DFT results

As1 Ga1 P2 (Cm), two-dimensional crystal, N = 2 layers by optB88-vdW (remark: doubtful) → WF 5.78 eV
MoWTe4, sheet by AM05 → WF 4.46 eV
hcp Ti(10-10) slab, 7.6 Å thin film by PBE → WF 3.82 eV [measured: Ti (P63/mmc): work function 4.1 eV (polycrystal, preferred literature value)]
N2 Ti1 V1 W2(1 0 0) slab (Imm2), 4.2 Å thin film by r²SCAN+rVV10 → WF 3.81 eV
B1 P1 Ta2(11-20) slab (R-3m), 8.3 Å thin film by r²SCAN+rVV10 → WF 4.46 eV
HfNi, (001) film, about 8 Å thick by PBEsol → WF 4.12 eV
Nb2 O8 V1 W1(0 1 0) slab (Cmm2), 3.4 Å thin film by r2SCAN (remark: not the ground state) → WF 4.80 eV
cubic TaC(1 1 0) slab, 12.6 Å thin film by PBEsol → WF 4.14 eV [measured: TaC (Fm-3m): work function 3.7 eV (approximate, in vacuum)]
Mg3Bi (Pm-3m), (111) surface, 13.2 Å film by PBEsol → WF 3.66 eV
TaNbN2 (Imm2), (100) surface, 4.4 Å film by PBE → WF 4.00 eV
CsCl-type NiAl(1 1 0) slab, 6.1 Å thin film by PBE → WF 4.55 eV [measured: work function 4.8 eV (single crystal, (110) face)]
Au1 In1 Pd1 Pt1(1 1 0) slab (Pmm2), 9.5 Å thin film by vdW-DF2 → WF 4.75 eV
fluorite-type CoSi2(1 1 1) slab, 18.6 Å thin film by PBE → WF 5.10 eV [measured: CoSi2 (Fm-3m): work function 4.4 eV (approximate mid-value of reported values)]
HfZrC2 (P4/mmm), (110) surface, 4.7 Å film by r²SCAN+SOC → WF 2.92 eV
In(0 0 1) slab (I-43d), 3.9 Å thin film by r2SCAN → WF 4.41 eV [measured: In (I4/mmm): work function 4.2 eV]
PtCoOSe (R3m), (11-20) surface, 7.7 Å film by PBEsol → WF 4.95 eV
Si2 V1, thin (0001)-oriented layer, about 8 Å thick, with niobium in place of the outermost vanadium by revPBE → WF 3.55 eV
AlB2-type ScB2(11-20) slab, 7.8 Å thin film by PBEsol → WF 3.76 eV [measured: work function 5 eV (single crystal, (11-20) face, synchrotron X-ray photoemission)]
Co4SiGe3 (Cm), (010) surface, 3.6 Å film by r2SCAN → WF 4.86 eV
Co1 Ga1, thin (110)-oriented layer, about 12 Å thick, with aluminum in place of the outermost gallium by revPBE → WF 4.61 eV
Se1 Si1 Zr1(1 0 0) slab (P4/nmm), 9.0 Å thin film by r2SCAN → WF 4.58 eV
Ge2 Pd1 Pt1(0 1 0) slab (Pmn21), 5.7 Å thin film by PBE → WF 4.57 eV
As1 Cl1 Cu1 Sc1 (R3m), two-dimensional crystal, N = 2 layers by optB88-vdW (remark: doubtful) → WF 3.92 eV
Al(1 1 0) slab (Fm-3m), 11.4 Å thin film by r2SCAN → WF 4.17 eV [measured: work function 4.06 eV (fcc, (110) face)]